HSE12 predicts that Al3NPAs (P3m1) has a computed bandgap of 0.47 eV.
DFT-r2SCAN predicts that BaAlIn3 (I4mm) (on the lattice of BaMgIn3) has an intrinsic resistivity at 300 K of 23.5 micro-ohm cm.
DFT-HSE06 predicts that Hf2TaNbSi2 (Immm) has a volume of 17.7 Å^3/atom.
DFT-PBEsol gives MnPd2PtO6 (Cmmm) a DOS near EF (about ±0.2 eV) of 0.402 states/eV per atom, a spin polarization near EF of -39.81 % and a maximum local spin moment of 3.412 μ_B.
DFT (LDA) predicts that MgGeN2 (magnesium germanium nitride) (P3m1) (-2% uniaxial strain along [0001]) has a computed smallest direct gap of 0.264 eV. Experimentally, MgGeN2 (Pna21) has a band gap of 4.28 eV (film, optical transmittance).
DFT-PBEsol gives TiWN2 (I4_1/amd) a DOS near EF (about ±0.2 eV) of 0.532 states/eV per atom.
TPSS gives A15 tungsten a computed bandgap of 0.00 eV. Experimentally, W (Pm-3n) has a band gap of 0 eV (β, a metal, no gap).
PET-MAD-S 1.6 (machine-learned potential) predicts that MoTi3CN (Amm2) has a volume of 12.5 Å^3/atom.
optPBE-vdW gives Y2PdAg (P4/mmm) (-1% biaxial strain in the (110) plane) (remark: doubtful) a DOS near EF (about ±0.2 eV) of 0.805 states/eV per atom and a mean Fermi velocity ⟨vF⟩ of 4.563 10⁵ m/s.
EAM (force field) predicts that Zr3CuAu5Al3 (Imm2) has a G_VRH of 13.64 GPa, a modulus of elasticity (Hill average) of 39.19 GPa, a ν_VRH of 0.437, a longitudinal acoustic velocity (polycrystalline average) of 3.427 km s⁻¹, a vt (polycrystal) of 1.149 km s⁻¹ and a Debye characteristic temperature from elastic data of 146.4 K.
DFT-HSE06 predicts that Pb4SnTe5 (I4/mmm) has a volume of 34.1 Å^3/atom.
DFT-HSE06 gives TiNiSb (P4/nmm) a formation energy of -0.52 eV/atom.
DFT-r2SCAN predicts that PbSi6C7 (I-4m2) has a volume of 11.3 Å^3/atom.
PBEsol+DMFT predicts that Co5Al4Si (P4/mmm) has a largest persistent d-electron local moment in the paramagnet of 0.245 μ_B, a largest instantaneous d-electron local moment of 1.325 μ_B and a quasiparticle mass renormalization of 1.452.
optB88-vdW gives Cr2MoRh9 (P-3m1) a DOS near EF (about ±0.4 eV) of 0.990 states/eV per atom, a spin polarization near EF of 31.25 % and a maximum local spin moment of 2.082 μ_B.
DFT-PBEsol gives AlHBr (Immm) (on the lattice of TlHBr) a computed bandgap of 1.66 eV.
DFT-PBEsol gives Pd2Ag2Al (I4/mmm) (+3% shear strain between [100] and [001]) a DOS near EF (about ±0.2 eV) of 0.273 states/eV per atom, a strain energy of 2.909 meV atom⁻¹ and a shearing stress of 2.111 GPa.
r²SCAN+D3(BJ) gives CuSiSO2 (Pmc2_1) (at 2 GPa) a volume of 13.4 Å^3/atom.
DFT-HSE06 predicts that HfMo2O (Cmmm) has a DOS near EF (about ±0.2 eV) of 0.488 states/eV per atom and a mean Fermi velocity ⟨vF⟩ of 4.861 10⁵ m/s.
DFT-r2SCAN predicts that InGa5NPBi4 (Pmm2) has a computed bandgap of 0.00 eV.
DFT-HSE06 predicts that MgSc3Mn2 (P4/mmm) (on the lattice of MgSc3Ru2) (remark: doubtful) has a minimum optical phonon frequency ω_min at the Γ point (imaginary modes negative) of 108.4 1/cm.
DFT-r2SCAN gives Mg5Co (P4/mmm) a crystal density of 2.622 g/cm3, a ⟨dNN⟩ of 2.868 Å, a unit-cell edge length a of 3.171 Å, a cell parameter along the c axis of 11.37 Å and a mean distance between the cobalt site and the 8 closest atoms of 2.633 Å.
DFT-PBEsol predicts that Mg3Te2Cl2 (I213) (remark: without LO-TO splitting) has a maximum zone-center phonon frequency (no LO-TO splitting) of 333 1/cm.
DD-r²SCANH predicts that AlNbO4 (aluminum niobate) (Cmmm) (+1% biaxial strain in the (100) plane) has a computed smallest direct gap of 3.705 eV.